Computed values

The (101) surface of Fe<sub>6</sub>CrGe [P4/mmm] (top layer half a plane of Fe, then 2 Fe and 2 Fe) was studied in DFT-r2SCAN, where its work function Φ equals 3.97 eV.
Within DFT-r2SCAN, the (111) surface of NiSc [Pm-3m] (top layer Ni, then Sc) is found to have a work function Φ of 3.83 eV.
The (10-11) surface of Mn<sub>3</sub>VP<sub>6</sub>O<sub>24</sub> [R3] (top layer half a plane of O, then O and PO) was studied in DFT-r2SCAN, where its work function Φ equals 8.42 eV.
Within DFT-r2SCAN, the (100) surface of Os<sub>4</sub>CeB<sub>4</sub> [P4<sub>2</sub>/n] (top layer half a plane of Ce, then Os) is found to have a work function Φ of 3.36 eV.
Within DFT-r2SCAN, the (110) surface of IrYO<sub>5</sub> [C2/c] (top layer O, then O and Y) is found to have a work function Φ of 6.60 eV.
The (221) surface of Sc5Rh4Si10 [P4/mbm] (ending in half a plane of Si over ScSi4) was studied in DFT-r2SCAN, where its work function Φ equals 4.27 eV.
The (001) face of CeAu4Si2 [Cmmm, no. 65] (top layer CeAu2, then Au2Si2) was studied in DFT-r2SCAN, where its work function Φ equals 3.78 eV.
Within DFT-r2SCAN, the (103) surface of Pd<sub>2</sub>CaAs<sub>2</sub> [I4/mmm] (top layer Pd, then As) is found to have a work function Φ of 4.05 eV.
Within DFT-r2SCAN, the (01-12) surface of Sr14Al8Ge3 [R-3] (ending in Al over Sr) is found to have a work function Φ of 2.41 eV.
The (110) surface of Y5Ge4 [Cmce] (ending in Y over Y and Ge) was studied in DFT-r2SCAN, where its work function Φ equals 2.66 eV.
Within DFT-r2SCAN, the (100) surface of Heusler AlHfCu<sub>2</sub> (top layer HfAl, then 2 Cu) is found to have a work function Φ of 3.96 eV.
The (101) surface of Ag<sub>4</sub>Mg<sub>2</sub>Ba [I4/mmm] (top layer half a plane of Ba, then Mg) was studied in DFT-r2SCAN, where its work function Φ equals 2.57 eV.
Within DFT-r2SCAN, the (100) surface of L12 Pt<sub>3</sub>Sc [Pm-3m] (top layer 2 Pt, then ScPt) is found to have a work function Φ of 5.11 eV.
The (100) surface of ε1-copper germanide [Pmmn] (top layer Cu<sub>3</sub>Ge, then Cu<sub>3</sub>Ge) was studied in DFT-r2SCAN, where its work function Φ equals 4.83 eV. In the lab, Cu3Ge (ε1 (orthorhombic), Pmmn) shows a work function of 4.47 eV (film, epitaxial on c-plane sapphire, twinned, average over surface, KPFM).
Within DFT-r2SCAN, the (001) surface of AlCo<sub>3</sub>Y<sub>3</sub> [Cmcm] (top layer Y, then Co) is found to have a work function Φ of 3.07 eV.
The (101) surface of PdY<sub>6</sub>Te<sub>2</sub> [Pnma] (top layer Y, then Y and Y) was studied in r2SCAN+rVV10, where its work function Φ equals 3.35 eV.
Within DFT-r2SCAN, the (211) surface of alpha-tantalum (top layer half a plane of Ta, then Ta) is found to have a work function Φ of 4.19 eV. As measured, the (211) surface of Ta (Im-3m) has a work function of 4.45 eV ((211) face).
The (0001) surface of InMg<sub>2</sub>Sc<sub>3</sub> [P-3m1] (top layer Sc, then In) was studied in DFT-r2SCAN, where its work function Φ equals 2.73 eV.
Within DFT-r2SCAN, the (010) surface of RhY<sub>3</sub>Si<sub>3</sub> [C2/m] (top layer RhY3Si3, then RhY3Si3) is found to have a work function Φ of 3.75 eV.
Within DFT-r2SCAN, the (110) surface of Zn<sub>3</sub>Ni<sub>2</sub>Ge [Fd-3m] (top layer half a plane of NiZn<sub>2</sub>, then Ge) is found to have a work function Φ of 4.57 eV.
Within DFT-r2SCAN, the (11-21) surface of Mn<sub>3</sub>Ti<sub>3</sub>SiAs<sub>2</sub> [P-62m] (top layer MnSi, then Ti) is found to have a work function Φ of 4.20 eV.
Within DFT-r2SCAN, the (11-1) surface of NiSi<sub>3</sub>P<sub>2</sub> [P1] (top layer 2 P, then SiP) is found to have a work function Φ of 5.55 eV.
The (001) surface of Mn<sub>13</sub>Si<sub>3</sub> [P4mm] (top layer 4 Mn, then Mn) was studied in DFT-r2SCAN, where its work function Φ equals 4.12 eV.
Within r2SCAN+rVV10, the (10-11) surface of In<sub>4</sub>MnMgSe<sub>8</sub> [R3m] (top layer half a plane of In, then In and 4 Se) is found to have a work function Φ of 4.96 eV.